Computed values

- ordered GeS₀.₅Se₀.₅, ultrathin sheet, +1.2% biaxial strain in its plane: revPBE (remark: doubtful: it relaxed to a cell whose proportions differ from the given one's by over 8%) strain energy 1.158 meV/atom, average in-plane stress (tensile positive) 0.392 N/m
- cubic perovskite SrSnO₃, at 12 GPa: SevenNet-l3i5 (machine-learned potential) modulus of rigidity (Hill average) 106.7 GPa, Hill-averaged Young's modulus 271.4 GPa, stiffness matrix element C11 381.2 GPa, stiffness matrix element C12 106.3 GPa, stiffness matrix element C44 90.05 GPa, ν (Hill average) 0.271
- orthorhombic Al2 Hf1 Pt1 [Pmc2₁, no. 26]: DFT-PBEsol cell volume per atom 16.5 Å³ per atom
- LiAu3 [Pm-3m]: DFT-PBE electronic density of states near the Fermi level (within about 0.2 eV) 0.331 states/eV per atom, average band velocity magnitude at EF 7.493 10⁵ m/s
- rhombohedral Al2 Ba1 Nb1 O6 [R32, no. 155]: DFT-PBEsol electronic density of states near the Fermi level (within about 0.2 eV) 0.522 states/eV per atom
- cubic Br1 Tl1 [F4̄3m, no. 216]: DFT-PBEsol effective mass of electrons 0.67 m0; vs experiment: Br1 Tl1 (Pm-3m): electron mass 0.52 m_e (polaron mass, cyclotron resonance)
- α-TiPt: rSCAN electronic density of states near the Fermi level (within about 0.2 eV) 0.853 states/eV per atom, average band velocity magnitude at EF 3.740 10⁵ m/s
- tetragonal ordered Ba₀.₅Ca₀.₅ZrO₃ [I4̄2m, no. 121]: rigid-ion Morse (force field) (remark: without LO-TO splitting) highest optical phonon frequency at Γ 931 cm⁻¹
- δ-WN: DFT-PBE cell volume per atom 10.4 Å³ per atom; vs experiment: volume 10.23 Å³/atom (diffraction)
- BaNiO3-type BaZrSe₃, at 1 GPa: MACE-MPA-0 (machine-learned potential) min. optical phonon freq. at Γ (imag. as negative) -41.93 cm⁻¹
- tetragonal Al2 Ba1 O6 Pb1 [P4/mmm, no. 123]: MACE-MPA-0 (machine-learned potential) stiffness matrix element C44 63.91 GPa, ν (Hill average) 0.329, longitudinal wave velocity of the polycrystalline aggregate 5.328 km/s, aggregate shear-wave velocity VS 2.690 km/s, θD from elastic constants 393.9 K
- orthorhombic Mo1 O9 Te2 [Cmmm, no. 65]: DFT-PBE (remark: doubtful: the gap is so narrow that the bands may be inverted) effective mass of electrons 0.35 m0
- V4CN3 [Pm-3m], at 7.5 GPa: GFN1-xTB (tight binding) longitudinal wave velocity of the polycrystalline aggregate 7.026 km/s, aggregate shear-wave velocity VS 3.677 km/s, θD from elastic constants 609.4 K
- L12 TaIr₃, +0.75% biaxial strain in the (001) plane: WC computed band gap 0.00 eV
- cubic Ge1 O3 Zr1 [Pm3̄m, no. 221]: DFT-PBEsol formation energy from the elements -2.12 eV atom⁻¹
- S3 Se3 Sn2 Ti1, ultrathin sheet: DFT-PBE (remark: doubtful) electron affinity (EA) 5.79 eV
- TaNbB2 [P21/m], P21/m order with 40% unlike pairs: DFT-PBE electronic density of states near the Fermi level (within about 0.4 eV) 0.218 states/eV per atom
- monoclinic ordered Ge₀.₂₅Si₀.₇₅O₂ [C2/m, no. 12], -0.8% biaxial strain in the (001) plane: rigid-ion Morse (force field) (remark: without LO-TO splitting) highest optical phonon frequency at Γ 1033 cm⁻¹
- orthorhombic ordered In₀.₇₅Ga₀.₂₅ [Cmmm, no. 65], at 4 GPa: DFT-PBEsol computed band gap 0.00 eV
- tetragonal ordered Ge₀.₅Si₂.₅N₄ [I4̄, no. 82], +0.8% biaxial strain in the (001) plane: GFN1-xTB (tight binding) effective mass of electrons 0.93 m0
- SnZnO2 [P4/nmm]: SevenNet-0 (machine-learned potential) (remark: doubtful: it includes the strain energy of another functional's geometry) formation energy from the elements -1.20 eV atom⁻¹
- K3Li3PAs [R3m], +1.6% biaxial strain in the (0001) plane: HSE06@PBE computed lowest direct bandgap 1.872 eV
- monoclinic Ge6 Si5 Sn1 [Cm, no. 8]: LAK effective mass of electrons 0.29 m0
- Sn3ZnO4 [Pmm2], +3% biaxial strain in the (001) plane: PBE+D3(BJ) (remark: doubtful) out-of-plane strain ε⊥ for the (001) orientation -2.177 %
- rock-salt TaC: DFT-PBEsol formation energy from the elements -0.68 eV atom⁻¹; vs experiment: formation enthalpy -143.09 kJ/mol (298 K)
- β-quartz GeO₂ [P6₂22, no. 180]: PBE0@PBE computed band gap 5.63 eV; vs experiment: GeO2 (amorphous): optical gap 5.63 eV
- zinc-blende InSb [F4̄3m, no. 216], -0.8% uniaxial strain along [111]: CHGNet 0.3.0+D3(BJ) (machine-learned potential) strain energy -0.031 meV/atom, applied uniaxial stress (σ > 0 for tension) 0.035 GPa
- C15 LaNi₂: DFT-PBE mass density 8.488 g/cc, average nearest-neighbor distance 2.757 Å, lattice parameter a 7.375 Å, average of the 16 shortest interatomic distances from the La site 3.091 Å; vs experiment: a = 7.247 Å (diffraction)
- monoclinic Pb1 S2 Sn1 [Cm, no. 8]: vdW-DF-cx (remark: doubtful) energy relative to the C2/m phase 0.02 meV/atom
- monoclinic ordered InP₀.₃₇₅As₀.₆₂₅ [Pm, no. 6], Pm order with 54% unlike pairs: MACE-MPA-0 (machine-learned potential) E − E(Pm order, 46% unlike pairs) -2.538 meV/atom
- MgZn2O3 [Cm], +2% biaxial strain in the (010) plane, other dimensions held: rigid-ion Morse (force field) strain energy 8.211 meV/atom, average of the two in-plane principal stresses (tension taken as positive) 5.362 GPa
- MnAl6 [Cmcm], +2.25% biaxial strain in the (001) plane: DFT-PBEsol electronic density of states near the Fermi level (within about 0.4 eV) 0.355 states/eV per atom